First-principles data

Cs2CdMn2S4 (P42/nnm)
functional: r2SCAN+rVV10
largest site-resolved magnetic moment: 4.16 μB
J_s: 0.00 T
energy change from FM to the most stable non-FM ordering: -105 meV per magnetic atom

Y2Co7 (R-3m)
functional: DFT-PBE
largest site-resolved magnetic moment: 1.56 μB
J_s: 0.80 T
magnitude of the spin polarization at the Fermi level: 73 %
energy change from FM to the most stable non-FM ordering: 55 meV per magnetic atom
experiment: Y2Co7 (phase not stated): saturation moment per atom 0.822 μB

orthorhombic Ag2VO4 (Cmcm)
functional: DFT-r2SCAN
remark: the magnetic order is undecided
largest site-resolved magnetic moment: 0.32 μB
J_s: 0.00 T
magnitude of the spin polarization at the Fermi level: 0.0 %
energy change from FM to the most stable non-FM ordering: -3.4 meV per magnetic atom

MnN (F-43m)
functional: DFT-r2SCAN
largest site-resolved magnetic moment: 2.84 μB
J_s: 0.00 T
magnitude of the spin polarization at the Fermi level: 0.0 %
energy change from FM to the most stable non-FM ordering: -151 meV per magnetic atom
experiment: MnN (theta-MnN, tetragonally distorted NaCl type, I4/mmm): ordered moment 3.3 μB (for Mn, 300 K, neutron powder diffraction)

trigonal KMnVO4 (P321)
functional: DFT-PBEsol
largest site-resolved magnetic moment: 3.55 μB
J_s: 0.00 T
energy change from FM to the most stable non-FM ordering: -42 meV per magnetic atom

CrAu2 (C2/m)
functional: DFT-r2SCAN
largest site-resolved magnetic moment: 3.70 μB
J_s: 0.00 T
magnitude of the spin polarization at the Fermi level: 0.0 %
energy change from FM to the most stable non-FM ordering: -200 meV per magnetic atom

rhombohedral Ni3Fe3Se5S3 (R3m)
functional: DFT-r2SCAN
largest site-resolved magnetic moment: 3.44 μB
J_s: 0.01 T
magnitude of the spin polarization at the Fermi level: 65 %
energy change from FM to the most stable non-FM ordering: -88 meV per magnetic atom

Co8Pt (P-31m)
functional: DFT-r2SCAN
largest site-resolved magnetic moment: 2.00 μB
J_s: 1.74 T
magnitude of the spin polarization at the Fermi level: 72 %
energy change from FM to the most stable non-FM ordering: 93 meV per magnetic atom